DFT results

Formula	Space group	Case	Theory	Result	expt.
PbSnO3	Amm2	-	DFT-PBE	min. optical phonon freq. at Γ (imag. as negative) -53.00 1/cm	-
Fe4Co3	R-3m	-	EAM (force field)	min. optical phonon freq. at Γ (imag. as negative) 42.87 1/cm	-
ReO3-type tungstic oxide	-	(110)-plane biaxial strain: +1%	DFT-PBE	min. optical phonon freq. at Γ (imag. as negative) -333.6 1/cm	-
anti-CdI2-type dititanium monoxide	-	-	PET-OMAD-S (machine-learned potential)	min. optical phonon freq. at Γ (imag. as negative) 178.6 1/cm	-
Ruddlesden-Popper distrontium titanate	I4/mmm	(110)-plane biaxial strain: -2%	DFT-PBE	min. optical phonon freq. at Γ (imag. as negative) 90.08 1/cm; average electronic part of the relative permittivity 4.999; orientationally averaged refractive index in the long-wavelength limit 2.236	unstrained Sr2TiO4 (I4/mmm): electronic permittivity = 4.5 (powder, infrared reflectivity fit)
MoRu	P-6m2	+0.8% biaxial strain in the (0001) plane	DFT (LDA)	min. optical phonon freq. at Γ (imag. as negative) 142.2 1/cm	-
ordered SnHf0.5Zr0.5O3	P4/mmm	-	DFT-PBEsol	min. optical phonon freq. at Γ (imag. as negative) -182.8 1/cm; average electronic part of the relative permittivity 7.759; orientationally averaged refractive index in the long-wavelength limit 2.785	-
AuCuPdSn	P3m1	-	SevenNet-l3i5 (machine-learned potential)	min. optical phonon freq. at Γ (imag. as negative) 70.48 1/cm	-
Zn2NBr	-	2D slab, biaxial in-plane strain ε = +1%	PET-OMat-S (machine-learned potential)	min. optical phonon freq. at Γ (imag. as negative) 68.44 1/cm	-
collapsed tetragonal LaFe2As2	I4/mmm	-	DFT-PBEsol	min. optical phonon freq. at Γ (imag. as negative) 124.2 1/cm	-
HfTaNb2N4	Pmm2	-	PET-OMat-S (machine-learned potential)	min. optical phonon freq. at Γ (imag. as negative) 133.3 1/cm	-
tantalum disulphide	-	2D slab	DFT-PBEsol	min. optical phonon freq. at Γ (imag. as negative) 227.2 1/cm	-
Ge5Si	P3m1	(0001)-plane biaxial strain: -2%	Tersoff (force field)	min. optical phonon freq. at Γ (imag. as negative) 97.23 1/cm	-
CuAl	Fd-3m	-	DFT-PBEsol	min. optical phonon freq. at Γ (imag. as negative) 127.9 1/cm	-
ZrNbTa2Si4	Pmmm	-	PET-OMat-S (machine-learned potential)	min. optical phonon freq. at Γ (imag. as negative) -69.16 1/cm	-
ZrSnO4	P-4m2	-	PET-OMAD-S (machine-learned potential)	min. optical phonon freq. at Γ (imag. as negative) 23.83 1/cm	-